Simulation summary

## Hf$_{3}$Zr$_{2}$VN$_{6}$ (space group #156), +2% biaxial strain in the (0001) plane
HLE17 results
computed bandgap: 0.00 eV

## Ti2CoCuAl4 (space group R-3m)
vdW-DF-cx results
computed bandgap: 0.00 eV

## NaLi2Rh3S6 (space group R-3), +1.6% uniaxial strain along [0001]
PBEsol results
computed bandgap: 0.86 eV

## CdBi2O6 (space group P-31m)
MN12-L results
computed bandgap: 0.34 eV

## Cu5Zn4Pb (space group P4/mmm)
r2SCAN+SOC results
computed bandgap: 0.00 eV

## C$_{4}$H$_{5}$BrN$_{2}$O (space group #2)
r2SCAN+D3(BJ) results
computed bandgap: 4.15 eV

## NbAu$_{4}$ (space group #166)
WC results
computed bandgap: 0.00 eV

## Ba$_{2}$CuSi$_{2}$O$_{7}$ (space group #113)
HSE06 results
computed bandgap: 3.55 eV

## C$_{4}$H$_{10}$N$_{2}$O$_{4}$ (space group #56)
HISS results
computed bandgap: 7.94 eV

## FeIrZn$_{4}$ (space group #12)
r²SCAN results
computed bandgap: 0.00 eV

## A15 V$_{3}$Au (space group #223), +1% uniaxial strain along [001]
r²SCAN results
computed bandgap: 0.00 eV
experiment: unstrained V3Au (A15, Pm-3n): band gap = 0 eV (a metal, no gap)

## Fe3RhPt2 (space group P3m1)
HSE06 results
computed bandgap: 0.00 eV

## TaMo2S4 (space group C2/m), on the lattice of VMo2S4
SCAN results
computed bandgap: 0.00 eV

## Zr3Ir2RhIn3 (space group P-62m)
r2SCAN+SOC results
computed bandgap: 0.00 eV

## ZrPt$_{4}$S$_{7}$Se$_{3}$ (space group #156)
HSE06 results
computed bandgap: 0.21 eV

## SnBiSe3 (space group R-3)
GW (G0W0 from HSE06) results
computed bandgap: 0.82 eV

## germanium antimonide (GeSb) (space group #160), on the lattice of SiSb
optB88-vdW results
computed bandgap: 0.00 eV

## CuAsSe4 (space group C2/m)
HSE06+D3(BJ) results
computed bandgap: 0.00 eV

## CsInMo$_{2}$O$_{8}$ (space group #164), +1.2% uniaxial strain along [11-20]
r²SCAN results
computed bandgap: 4.60 eV

## wurtzite cadmium telluride, +3% shear strain between [0001] and [11-20]
HSE06 results
computed bandgap: 1.50 eV
experiment: CdTe (P63mc): band gap = 1.47 eV (film, UV-Vis absorption)

## BaAl2B2O7 (space group Cmcm)
r2SCAN+rVV10 results
computed bandgap: 5.85 eV
experiment: BaAl2B2O7 (R32): optical gap = 6.19 eV

## Cs$_{4}$TaNb$_{3}$N$_{8}$ (space group #81)
HSE06 results
computed bandgap: 2.74 eV

## Co$_{3}$AgPt$_{2}$Sb$_{6}$ (space group #148)
PBEsol+DMFT results
computed bandgap: 0.00 eV

## Co$_{8}$NiPd (space group #156)
rMS-RPBEl results
computed bandgap: 0.00 eV

## CaVCrB$_{6}$ (space group #44), -1.6% biaxial strain in the (001) plane
r²SCAN results
computed bandgap: 0.00 eV

## Co4Ga3Sn (space group P4/mmm)
PBEsol+DMFT results
computed bandgap: 0.00 eV

## Cd4ZnO5 (space group R3m), at 8 GPa
HSE06 results
computed bandgap: 1.01 eV
experiment: Cd0.8Zn0.2O (alloy, Fm-3m): optical gap = 2.52 eV (film, Optical gap)

## Na$_{3}$NbSe$_{2}$Te$_{2}$ (space group #42)
HISS results
computed bandgap: 1.70 eV

## Pd2Bi (space group Cmc21)
HSE06 results
computed bandgap: 0.00 eV
experiment: Pd2Bi (B8_1, P63/mmc): band gap = 0 eV (a metal, no gap)

## In$_{3}$GaAlSb$_{5}$ (space group #44)
HSE06 results
computed bandgap: 0.59 eV

## Al$_{6}$Te$_{7}$Se (space group #6), at 0.5 GPa
rev-vdW-DF2 results
computed bandgap: 0.00 eV

## Sr$_{2}$Mg$_{2}$AgAu$_{3}$Zn$_{2}$ (space group #5)
PBEsol results
computed bandgap: 0.00 eV